First-principles data

According to HSE06, SmOCl (P4/nmm) (+0.8% biaxial strain in the (110) plane) has a largest local magnetic moment (spin contribution) of 4.888 Bohr magnetons.
At the HSE06 level, Pb2RuSnO6 (P4/mmm) shows a largest local magnetic moment (spin contribution) of 1.136 Bohr magnetons.
According to PBE+U, FePO3 (No. 160) (biaxial ε∥ = -1.5%, (0001) plane) has a largest local magnetic moment (spin contribution) of 4.081 Bohr magnetons.
At the r2SCAN level, KCoGe3O8 (C2) shows a largest local magnetic moment (spin contribution) of 3.000 Bohr magnetons.
At the HSE06 level, Sr4Fe4O11 (No. 65) shows a largest local magnetic moment (spin contribution) of 4.129 Bohr magnetons. In experiments on it, the ordered moment is 3.55 μB (for Fe, the largest, as the other Fe site stays paramagnetic).
According to PBEsol, CuAlCr2S6 (No. 146) has a largest local magnetic moment (spin contribution) of 2.215 Bohr magnetons.
At the PBE level, NaPdNi2Sb2 (No. 65) shows a largest local magnetic moment (spin contribution) of 0.000 Bohr magnetons.
At the PBEsol+U level, Mn2CO (No. 187) shows a largest local magnetic moment (spin contribution) of 4.206 Bohr magnetons.
At the PBE+U level, Ni2TiVO6 (No. 146) shows a largest local magnetic moment (spin contribution) of 1.780 Bohr magnetons.
According to PBE, ScLaBiFeO6 (No. 146) (remark: not the ground state) has a largest local magnetic moment (spin contribution) of 3.931 Bohr magnetons.
At the r2SCAN+rVV10 level, CaMnSb2 (No. 139) (P = 8 GPa) shows a largest local magnetic moment (spin contribution) of 3.897 Bohr magnetons.
According to PBE+U, NaYNi2F8 (I422) has a largest local magnetic moment (spin contribution) of 1.840 Bohr magnetons.